Simulation summary

With r²SCAN, we obtain for Ta9Re2Ni2C7 (space group I4/mmm) a formation enthalpy of -0.59 eV/atom.

With PBE, we obtain for Nb2FeC (space group P6_3/mmc) a max. atomic moment of 1.94 μ_B, a saturation magnetization of 0.36 T, a spin polarization ratio at the Fermi energy (absolute value) of 24 % and an energy change from FM to the most stable non-FM ordering of 12 meV per magnetic atom.

Calculations on NaZn2(BO3)Cl2 (space group R32) with r²SCAN+rVV10 yield a formation enthalpy of -1.98 eV/atom.

With r²SCAN+D3, we obtain for Ca(OH)Br·H2O (space group Pmm2) a net magnetization of 0.00 Bohr magnetons per atom.

With HSE06, we obtain for BeB2C2 (space group Cc) a theoretical E_gap of 2.18 eV.

With r²SCAN, we obtain for Bi2Th3O7Se2 (space group P-3m1) a formation enthalpy of -2.94 eV/atom.

Calculations on Cu2O2(SO4) (space group C2/c) with r²SCAN yield a volume of 13.0 A^3/atom.

Calculations on Na2Pd4Pt3S8 (space group Immm) with r²SCAN+rVV10 yield a volume of 18.3 A^3/atom.

Calculations on Na2Ca3Bi3 (space group P63/mcm) with PBE yield a net magnetization of 0.00 Bohr magnetons per atom.

Measurements on P (Cmce) find a volume of 19.03 Å³/atom (293 K, diffraction). Calculations on phosphorus (space group I4/mcm) with r²SCAN+rVV10 yield a volume of 16.6 A^3/atom.

With r²SCAN+U, we obtain for Mn2V3O8 (space group R-3) a formation enthalpy of -2.29 eV/atom.

Calculations on LuPtGe (space group Pnma) with r²SCAN yield a D_calc of 13.24 g cm⁻³, a cohesive energy (E_coh) of 5.81 eV/atom and a DOS at the Fermi level of 0.34 per eV per atom.

With r²SCAN, we obtain for MgFeO3 (space group R3) a theoretical E_gap of 0.83 eV.

Calculations on BaMg4Si3 (space group P4/mmm) with r²SCAN yield a net magnetization of 0.00 Bohr magnetons per atom.

With r²SCAN+U, we obtain for Sr4MnO5 (space group I4/m) a D_calc of 5.07 g cm⁻³.

With PBE, we obtain for ScNbNi2Si2 (space group Pmc21) (no spin) a D_calc of 6.07 g cm⁻³, a cohesive energy (E_coh) of 5.77 eV/atom and a DOS at the Fermi level of 0.34 per eV per atom.

With r²SCAN, we obtain for PaAl4 (space group Imma) a net magnetization of 0.00 Bohr magnetons per atom.

With r²SCAN, we obtain for Cr3ReB2 (space group Fdd2) (no spin) a shear modulus G of 204 GPa and a Young's modulus of 509 GPa.

With r²SCAN, we obtain for La2CTe (space group R-3m) a D_calc of 6.36 g cm⁻³ and a cohesive energy (E_coh) of 5.41 eV/atom.

Experiment gives Ag(AsF6)F (Pnma) a volume of 14.52 Å³/atom (diffraction). With r²SCAN, we obtain for Ag(AsF6)F (space group Imma) a volume of 15.3 A^3/atom.

Calculations on sodium carbide (space group P2_1/c) with r²SCAN yield a net magnetization of 0.00 Bohr magnetons per atom.

With r²SCAN+U, we obtain for Ba3Fe4CrO12 (space group C2) a net magnetization of 0.00 Bohr magnetons per atom.

With PBE, we obtain for CaBrCl (space group P21/c) a volume of 29.6 A^3/atom.

Calculations on Eu2BiAs (space group R-3m) with r²SCAN yield a theoretical E_gap of 0.00 eV.

Calculations on CuMnO(PO4) (space group C2/c) with r²SCAN yield a volume of 11.0 A^3/atom.

Calculations on RhTe6I3 (space group R-3c) with r²SCAN+D4 yield a D_calc of 5.94 g cm⁻³ and an E_compound − E_competing phases of -37 meV/atom.

Calculations on TiV5B2 (space group Pmmn) with PBE yield a formation enthalpy of -0.40 eV/atom.

With r²SCAN, we obtain for Ba8YNi (space group P-3m1) a formation enthalpy of -0.04 eV/atom.

With r²SCAN+rVV10, we obtain for CsAgWO4 (space group I-4) a shear modulus G of 8.3 GPa and a Young's modulus of 21.9 GPa.

With r²SCAN, we obtain for TcO(SO4) (space group Pna2_1) a theoretical E_gap of 1.30 eV.

With r²SCAN+U, we obtain for NaNi3O6 (space group C2/m) a D_calc of 4.27 g cm⁻³.

With r²SCAN+rVV10, we obtain for CsOH·2H2O (space group I4mm) a D_calc of 3.21 g cm⁻³, an E_compound − E_competing phases of 17 meV/atom and a cohesive energy (E_coh) of 3.58 eV/atom.